DFT results

| compound | symmetry | method | incompressibility [GPa] | lab value |
|---|---|---|---|---|
| orthorhombic SnHfS3 | Pnma, No. 62 | r²SCAN | 23 | - |
| beta-Ag2Te | P2_1/c, No. 14 | r²SCAN+rVV10 | 60 | bulk modulus = 66.48 GPa (monoclinic beta-Ag2Te, powder, 300 K, high-pressure XRD) |
| orthorhombic Ir2Re | Pnma, No. 62 | r²SCAN | 395 | - |
| orthorhombic Ga6Ag7Te13 | C222_1, No. 20 | r²SCAN | 46 | - |
| FeTa2O6 | P42/mnm | r²SCAN+U | 206 | - |
| orthorhombic InZr3N | Cmcm, No. 63 | r²SCAN | 134 | - |
| VOsIrZn | R-3m | r²SCAN | 280 | - |
| tetragonal Pd4KSe2Cl4 | P-42m, No. 111 | r²SCAN | 32 | - |
| monoclinic ZrHfSr2O6 | P2_1/c, No. 14 | r²SCAN | 163 | - |
| cubic SrSiO3 | Pm-3m, No. 221 | r²SCAN | 229 | bulk modulus = 211 GPa (diamond-anvil cell P-V data) |
| monoclinic Be2PN3 | Cc, No. 9 | r²SCAN | 231 | - |
| monoclinic TiGe2F8 | Pc, No. 7 | r²SCAN+rVV10 | 21 | - |
| hexagonal IrZr6Te2 | P-62m, No. 189 | r²SCAN | 125 | - |
| HfWMoC2N2H2 | P3m1 | r²SCAN+rVV10 | 137 | - |
| monoclinic Hf6BaN9 | P2/m, No. 10 | r²SCAN | 159 | - |
| tetragonal Zn3Ag3Sc4 | P4/mmm, No. 123 | r²SCAN | 87 | - |
| tetragonal Sn6TiO8 | I-4, No. 82 | r²SCAN+rVV10 | 26 | - |
| Rh3In2P | P4132 | PBEsol | 182 | - |
| rhombohedral Pt3Co4Mn | R-3m, No. 166 | r²SCAN | 194 | - |
| trigonal Zn2Mg5As2Te4 | P-3m1, No. 164 | r²SCAN+rVV10 | 58 | - |
| orthorhombic Ta2RaSe4 | Pbcm, No. 57 | r²SCAN+rVV10 | 70 | - |
| tetragonal Cd3Hg2SeS4 | I-4m2, No. 119 | r²SCAN+rVV10 | 59 | - |
| double perovskite MnMgLa2O6 | - | r²SCAN+U | 157 | - |
| LiAc2CuO2Se2 | P-4m2 | r²SCAN | 69 | - |
| MoAs2Se | P-1 | r²SCAN | 64 | - |
| LaAsO4 | I41/a | r²SCAN | 137 | - |
| tetragonal CoZnS2 | I-42d, No. 122 | r²SCAN+rVV10 | 79 | - |
| orthorhombic MnCr2C2 | Pnma, No. 62 | r²SCAN | 208 | - |
| La8Mo8O35 | P-1 | r²SCAN+U | 80 | - |
| orthorhombic GaZnSbTe | Pmm2, No. 25 | r²SCAN+rVV10 | 53 | - |
| tetragonal InPt5Si | P4/mmm, No. 123 | r²SCAN | 221 | - |
| AlTi4Ge2AsO16 | Cmmm | r²SCAN+rVV10 | 244 | - |